First-principles data

FeCoSn4 (I422); BLYP; net moment: 0.35 μB per atom
GeHgSe2 (R3m); DFT (LDA); bulk modulus: 31 GPa
Ga3AlP2Sb2 (R3m); PET-OMAD-S (machine-learned potential); volume: 24.3 Å³ per atom
CaRu2S6 (P-31m); DFT-r2SCAN; energy of formation: -0.71 eV per atom
TaPd (P4/nmm); DFT-PBEsol; density of states within about 0.2 eV of the Fermi level: 0.547 states/eV per atom; mean Fermi velocity: 4.504 10⁵ m/s; Drude plasma energy (mean over directions): 4.934 eV; Drude plasma energy (in the basal plane): 5.386 eV; Drude plasma energy (along c): 3.877 eV; resistivity times mean free path, ρλ (mean over directions): 11.50 10⁻¹⁶ Ω m²
Ti2TaLi (P4/mmm); DFT-PBEsol; computed band gap: 0.00 eV
Sr3CaRu4P4 (I4mm); DFT-PBEsol; volume: 22.7 Å³ per atom
Rb4K2Au4BrCl (Imm2); PBEsol+D3; volume: 28.4 Å³ per atom
FePd (I41/amd), +0.5% (001) biaxial strain; MEAM (force field) (remark: without LO-TO splitting); top optical phonon: 206 cm⁻¹
MgZn2Te3 (P3m1); DFT-r2SCAN; volume: 30.2 Å³ per atom
cubic Cs2AgBiBr6, +0.5% (001) biaxial strain; WC; computed smallest direct gap: 2.208 eV [experiment: Cs2AgBiBr6 (Fm-3m): smallest direct gap = 2.5 eV (film, optical absorption)]
CaCdC2N4 (R-3m), 1 + 1 superlattice; DFT-PBEsol; volume: 13.7 Å³ per atom
Ca4Mg2SSe5 (C2/m); DFT-PBEsol; energy of formation: -1.79 eV per atom
NiTaO4 (I-4m2); DFT-r2SCAN (remark: doubtful: a missing or small moment may come from starting with too little spin, or none); volume: 11.4 Å³ per atom
Ga2Al3P5 (Imm2); DFT-HSE06; computed band gap: 2.27 eV
VSTe (R-3m); r2SCAN+D3(BJ); lowest optical phonon at the zone centre (negative if imaginary): 27.11 cm⁻¹
HfFeNiSi2 (I-4m2), under uniaxial strain of -1.6% in the [001] direction; r2SCAN+SOC; density of states within about 0.2 eV of the Fermi level: 0.513 states/eV per atom; energy relative to the unstrained cell: 3.220 meV/atom; uniaxial stress, positive in tension: -4.437 GPa
Pt7In (Fm-3m); DFT (LDA); computed band gap: 0.00 eV
BeHg2STe2 (P63mc); PET-OMat-S+D3(BJ) (machine-learned potential) (remark: without LO-TO splitting); top optical phonon: 582 cm⁻¹
Li2NbSbO6 (R-3); SevenNet-0 (machine-learned potential); bulk modulus: 128 GPa
chalcopyrite CuBS2; PET-MAD-S 1.6+D3(BJ) (machine-learned potential); mean lattice thermal conductivity at 300 K: 11.28 W/(m K); lattice thermal conductivity across the c axis at 300 K: 10.64 W/(m K); lattice thermal conductivity along the c axis at 300 K: 12.55 W/(m K); mean lattice thermal conductivity at 300 K with a single isotope of each element: 11.45 W/(m K)
InGa3AlAs2Sb3 (Cm); DFT-r2SCAN; energy of formation: -0.30 eV per atom
La2FeZnO6 (R-3), at 5 gigapascals; PBEsol+DMFT; largest lasting moment of a d shell in the paramagnet: 2.017 μB; largest instantaneous moment of a d shell: 2.323 μB
Y3Zn2 (Cmmm); DFT (LDA) (remark: doubtful: it includes the strain energy of another functional's geometry); energy of formation: -0.18 eV per atom
Sn5GeSi3C3 (Cm), +1% (010) biaxial strain; DFT-PBEsol (remark: without LO-TO splitting); top optical phonon: 560 cm⁻¹
K2Li3I5 (C2/m), +1.8% shear strain between [001] and [010]; DFT-HSE06; computed band gap: 4.91 eV
B4NAs2Bi (I-4); DFT-HSE06; lowest optical phonon at the zone centre (negative if imaginary): 165.7 cm⁻¹
MnAu5 (P-62m), at 9 gigapascals; DFT-r2SCAN; volume: 16.3 Å³ per atom
Pb4Ge3Si3 (Imm2), on the lattice of Sn4Ge3Si3; DFT-HSE06; computed band gap: 0.00 eV
In3Ga4P4As3 (R3m), on the lattice of In3Al4P4As3; DFT-HSE06; computed band gap: 0.78 eV
Ca2PtB (R3m); DFT-PBEsol (remark: doubtful); mean Fermi velocity: 3.318 10⁵ m/s; resistivity times mean free path, ρλ (along c): 27.44 10⁻¹⁶ Ω m²
HfZn3 (Pm-3m); DFT (LDA); bulk modulus: 127 GPa